DFT results

| Compound | Symmetry | Case | Method | Remark | Result | experiment |
|---|---|---|---|---|---|---|
| YLaCl6 | P-6, hexagonal | - | GW (G0W0@PBE) | doubtful | calculated band gap 8.29 eV | - |
| fluorite-type CoSi2(1 1 1) surface | Fm-3m, cubic | 6.2 Å film | DFT-PBEsol | - | work function 5.21 eV | CoSi2 (Fm-3m): work function 4.4 eV (approximate mid-value of reported values) |
| AlScIn2O6 | R3, rhombohedral | - | DFT (LDA) | - | calculated band gap 2.64 eV | - |
| YCl | R-3m | - | rev-vdW-DF2 | - | formation energy -1.60 eV/atom | - |
| Cu4Na2S3 | C2/m, monoclinic | neutral S vacancy (site 3 of 3), 36-atom cell | r2SCANh | - | calculated widest gap near the Fermi level 1.157 eV; calculated gap between filled and empty levels 1.157 eV | - |
| FeHfGe | P-62m, hexagonal | - | DFT-r2SCAN | - | density of states within about 0.2 eV of the Fermi level 0.646 states/eV per atom | - |
| FeHfCu6Sb4 | I4mm, tetragonal | - | MACE-MPA-0 (machine-learned potential) | - | highest zone-centre vibration of the computed cell 191.0 cm⁻¹; energy of mixing from Cu3FeSb2 and Cu3HfSb2 in the P4mm structure 26.53 meV/atom | - |
| WLi4O4(1 0 1) surface | I4/m, tetragonal | 8.7 Å film | SevenNet-0+D3(BJ) (machine-learned potential) | - | surface energy 0.68 J/m2 | - |
| Pb2K2Si2O7 | P-3, trigonal | - | MACE-MPA-0 (machine-learned potential) | - | shear modulus (Hill average) 21.25 GPa; Young's modulus (Hill average) 54.39 GPa; elastic constant C11 94.49 GPa; elastic constant C12 39.22 GPa; elastic constant C13 10.24 GPa; elastic constant C33 73.21 GPa | - |
| CrTiSe2 | P-3m1, trigonal | - | DFT-PBEsol | - | volume 16.8 Å³/atom | - |
| LuRbOS | R3m, rhombohedral | neutral Lu vacancy, 28-atom cell, from the pure elements | PET-OMat-S+D3(BJ) (machine-learned potential) | - | formation energy 8.36 eV | - |
| GeSiO4(1 1 0) surface | I4_1md, tetragonal | 8.6 Å film | PBE0@PBE | - | ionization energy 10.23 eV | - |
| HfReSi | P-62m | - | DFT-r2SCAN | - | lattice constant a 6.932 Å; lattice constant c 3.380 Å | a = 6.924, c = 3.389 Å (X-ray powder diffraction) |
| monoclinic Ga2S3 | Cc | - | PET-OMAD-S (machine-learned potential) | - | volume 21.3 Å³/atom | volume 21.34 Å³/atom (294 K, diffraction) |
| Ga4InSb5(11-20) surface | R3m, rhombohedral | 6.6 Å film | DFT-PBE | doubtful: it includes the strain energy of another functional's geometry | surface energy 0.40 J/m2 | - |
| In2TeS(1 0 0) surface | Pmn2_1, orthorhombic | 8.5 Å film | HSEsol | - | calculated band gap 1.82 eV | - |
| bcc Ta(1 1 1) surface | - | 10.4 Å film | DFT-PBEsol | - | work function 3.93 eV | work function 4 eV (single crystal, (111) face, linear temperature fit extrapolated to 0 K, thermionic emission) |
| Pt6GeSn | P4/mmm, tetragonal | - | PET-OMat-S (machine-learned potential) | - | volume 16.2 Å³/atom | - |
| InCuTe2(11-20) surface | P3m1, trigonal | 6.6 Å film | DFT-HSE06 | - | calculated smallest direct gap 1.115 eV | bulk InCuTe2 (I-42d): band gap 1.0 eV |
| NbAlMg2O6 | R3, rhombohedral | - | SevenNet-0 (machine-learned potential) | - | shear modulus (Hill average) 73.59 GPa; Young's modulus (Hill average) 191.1 GPa; elastic constant C11 286.9 GPa; elastic constant C12 124.9 GPa; elastic constant C13 89.97 GPa; elastic constant C33 250.2 GPa | - |
| BiSb5Se9 | - | two-dimensional structure | DFT-PBEsol | - | electron affinity 4.94 eV | - |
| Zn2AuV(1 1 0) surface | P4/mmm, tetragonal | 5.8 Å film | DFT-PBEsol | - | mean distance to the nearest neighbour 2.588 Å; distance between the film's outermost nuclei 4.269 Å; shortest distance between two atoms 2.376 Å | - |
| MoWS4 | - | two-dimensional structure, under +1% of biaxial strain in its plane | DFT-PBEsol | - | electron affinity 4.15 eV | - |
| Mg6LuSc | P-6m2 | neutral Mg vacancy (site 2 of 2), 24-atom cell | DFT-PBEsol | - | density of states within about 0.4 eV of the Fermi level 0.820 states/eV per atom | - |